DFT results

r2SCAN gives the orthorhombic NiSiTi (100) surface (terminated by half a layer of Ti, with Ni beneath) a WF of 3.67 eV.
r2SCAN predicts that the Mn5Si3-type Si3Y5 (0001) surface (terminated by 2 Y, with Y3Si3 beneath) has a WF of 2.33 eV. In the lab, Si3Y5 (P63/mcm) shows a work function of 3.5 eV.
r2SCAN+rVV10 gives the (10-11) surface of La3MgBi5 in P63/mcm (ending in half a plane of LaBi over Bi) a WF of 3.88 eV.
r2SCAN gives the (10-12) surface of CaAl12O19 in P63/mmc (ending in half a plane of Al over AlO) a WF of 5.08 eV.